Q: What does DFT (PBEsol) give for Ca2TiNbO6 (P4/mmm)?
A: The density of states within about 0.2 eV of the Fermi level is 0.192 states/eV per atom.

Q: What does PET-OMAD-S (machine-learned potential) give for ZnO (P4_2/mnm)?
A: The volume is 12 Å³ per atom.
As measured, ZnO (P63mc) has a volume of 11.90 Å³/atom (293 K, diffraction).

Q: What does DFT-LDA give for MgGeN2 (R3m)?
A: The volume is 12 Å³ per atom.

Q: What does PET-OMat-S (machine-learned potential) give for HfNb2TaC4 (R3m)?
A: The shear modulus (Hill average) is 171.6 GPa, the Young's modulus (Hill average) is 426.2 GPa, the elastic constant C11 is 492.6 GPa, the elastic constant C12 is 150.3 GPa, the elastic constant C13 is 181.8 GPa and the elastic constant C33 is 463.5 GPa.